{"formula": "MgZn2Se3", "sg": "#119", "xc": "PET-OMat-S (machine-learned potential)", "min. optical phonon freq. at Γ (imag. as negative) [1/cm]": 62.86, "average lattice thermal conductivity at 300 K [W/m-K]": 11.25, "κL (⊥ c, 300 K) [W/m-K]": 12.62, "mean phonon thermal conductivity κph at 300 K, excluding phonon-isotope scattering [W/m-K]": 11.76, "observed": "MgZn2Se3 (alloy, P63mc): thermal conductivity 2.287 W/(m K) (295 K, photopyroelectric calorimetry)"}
{"formula": "LuTeH", "sg": "#187", "xc": "DFT (LDA)", "bulk modulus B [GPa]": 87}
{"formula": "ZnSnBi2", "sg": "#122", "xc": "DFT-HSE06", "computed band gap Eg [eV]": 0.00}
{"formula": "CaYAgGa", "sg": "#216", "xc": "PET-MAD-S 1.6 (machine-learned potential)", "modulus of rigidity (Hill average) [GPa]": 30.94, "isotropic Young's modulus in the Voigt–Reuss–Hill (VRH) scheme [GPa]": 77.57, "C11 [GPa]": 79.71, "C12 [GPa]": 38.87, "C44 [GPa]": 40.88, "νH": 0.254}
{"formula": "KTlTeSe4", "sg": "#8", "case": "(001) in-plane biaxial strain of +1.6%", "xc": "DFT-r2SCAN", "remark": "without LO-TO splitting", "ω_max(Γ) [1/cm]": 257}
{"formula": "Au3Ag3Sn2", "sg": "P-6m2", "case": "on the lattice of Ni3Ag3Sn2", "xc": "DFT-HSE06", "computed band gap Eg [eV]": 0.00}
{"formula": "FrCdCl3", "sg": "Pm-3m", "case": "+2.25% shear strain between [110] and [001]", "xc": "DFT-PBEsol", "remark": "without LO-TO splitting", "ω_max(Γ) [1/cm]": 230}
{"formula": "MgHg5S2Te4", "sg": "P3m1", "case": "at 6 GPa", "xc": "revM06", "mean atomic volume [Å³/atom]": 28.6}
{"formula": "GaAl2N2P", "sg": "#8", "xc": "DFT-PBEsol", "mean atomic volume [Å³/atom]": 13.6}
{"formula": "Ag2HgSnSTe3", "sg": "#8", "xc": "r2SCANh", "remark": "doubtful", "computed band gap Eg [eV]": 0.46}
{"formula": "InAlS3", "sg": "#161", "case": "-3% [0001] uniaxial strain", "xc": "DFT-HSE06", "computed band gap Eg [eV]": 2.68}
{"formula": "ZrOTe", "sg": "#129", "xc": "OFR2", "mean atomic volume [Å³/atom]": 19.8}